First-principles data

| Compound | Symmetry | Case | Method | Remark | Result | lab value |
|---|---|---|---|---|---|---|
| Mn3Fe3PdNi | Cmcm | at 4.5 GPa | r²SCAN | - | electronic density of states near the Fermi level (within about 0.4 eV) 0.674 states/eV per atom; spin polarization around the Fermi energy -59.29 %; largest local magnetic moment (spin contribution) 3.541 Bohr magnetons | - |
| Ca2ZnO3 | P-3m1 | - | MACE-MPA-0 (machine-learned potential) | without LO-TO splitting | maximum zone-center phonon frequency (no LO-TO splitting) 504 cm-1 | - |
| PdTe$_2$Br$_6$ | P-1, #2 | - | rSCAN | doubtful: it includes the strain energy of another functional's geometry | formation enthalpy -0.5 eV per atom | - |
| Rb$_2$Sb$_2$TeSe$_3$ | P1, #1 | - | MACE-MPA-0 (machine-learned potential) | - | formation enthalpy -0.7 eV per atom | - |
| C$_{40}$H$_{24}$S$_2$ | P-1, #2 | P = 2 GPa | r²SCAN-L | - | calculated lowest direct bandgap 0.647 eV | C40H24S2 (P-1): optical gap 1.81 eV (film, UV-vis absorption onset) |
| MnFeCo3Ni3 | Cccm | +2% biaxial strain in the (001) plane | r²SCAN | - | lattice parameter a 7.028 Å; cell parameter along the b axis 7.369 Å; unit cell dimension c 6.959 Å; crystal density 8.544 g/cc; average nearest-neighbor distance 2.471 Å; shortest bond length from Fe to its first coordination sphere 2.466 Å | - |
| TiTaNiAl$_5$ | P4/mmm, #123 | - | vdW-DF | doubtful: it includes the strain energy of another functional's geometry | formation enthalpy -0.2 eV per atom | - |
| RuZrTaN2 | R3m | - | PET-OMat-S (machine-learned potential) | - | mean atomic volume 12 Å³/atom | - |